Mg2CdZnO4 (P4mm) / PBE / calculated largest spacing between adjacent energy levels near the Fermi level: 0.444 eV / calculated HOMO-LUMO energy gap ΔEHL: 0.444 eV
MgZnSn2O6 (R3), neutral Sn vacancy (site 1 of 2), 40-atom cell / PBE+D3 / calculated largest spacing between adjacent energy levels near the Fermi level: 1.762 eV / calculated HOMO-LUMO energy gap ΔEHL: 0.000 eV
Na2HCl (#166), Te substituting for Cl, -0.8% equibiaxial strain in (0001) ∥ cubic {111}, replacing 1 in every 7 / SCAN / calculated largest spacing between adjacent energy levels near the Fermi level: 3.280 eV / calculated HOMO-LUMO energy gap ΔEHL: 0.000 eV
MgPbO2 (#129), neutral vacancy on the Pb sublattice, 32-atom supercell / r2SCAN (remark: doubtful: the moment doesn't fit the electron count, so bands are partly filled on this k-mesh) / calculated largest spacing between adjacent energy levels near the Fermi level: 2.194 eV / calculated HOMO-LUMO energy gap ΔEHL: 0.000 eV
sodium chromate (Na2CrO4) (#63) / LDA (remark: doubtful) / calculated largest spacing between adjacent energy levels near the Fermi level: 2.738 eV / calculated HOMO-LUMO energy gap ΔEHL: 2.738 eV
Tl3AsSe3 (R3m) / r2SCAN / calculated largest spacing between adjacent energy levels near the Fermi level: 1.023 eV / calculated HOMO-LUMO energy gap ΔEHL: 1.023 eV; vs measured: band gap 1.3 eV
Ge3Si3N8 (#143), neutral H at an interstitial site, 28-atom supercell / PBEsol / calculated largest spacing between adjacent energy levels near the Fermi level: 2.576 eV / calculated HOMO-LUMO energy gap ΔEHL: 0.000 eV
CdPbSSe (#160), Zn substituting for Cd, 1 out of 7 / HSE06@PBE / calculated largest spacing between adjacent energy levels near the Fermi level: 0.960 eV / calculated HOMO-LUMO energy gap ΔEHL: 0.960 eV
Mg2TiGeO6 (#146), neutral Mg on the Ti site, 40-atom supercell / LDA / calculated largest spacing between adjacent energy levels near the Fermi level: 3.101 eV / calculated HOMO-LUMO energy gap ΔEHL: 0.000 eV
BaAl2B2O7 (#155), neutral vacancy on the O sublattice (2-fold site), 48-atom supercell / PBE0+D3(BJ) / calculated largest spacing between adjacent energy levels near the Fermi level: 5.349 eV / calculated HOMO-LUMO energy gap ΔEHL: 5.349 eV; vs measured: undoped BaAl2B2O7 (R32): optical gap 6.19 eV
HfTiO4 (Pmc21), neutral Hf vacancy, 24-atom cell / PBEsol / calculated largest spacing between adjacent energy levels near the Fermi level: 2.753 eV / calculated HOMO-LUMO energy gap ΔEHL: 0.000 eV; vs measured: HfTiO4 (orthorhombic, Pbcn): optical gap 3.42 eV (nanostructure, nanocrystalline sputtered film, allowed indirect transition, optical transmission)
Li2TaNbO6 (#146) / PBE0 / calculated largest spacing between adjacent energy levels near the Fermi level: 5.753 eV / calculated HOMO-LUMO energy gap ΔEHL: 5.753 eV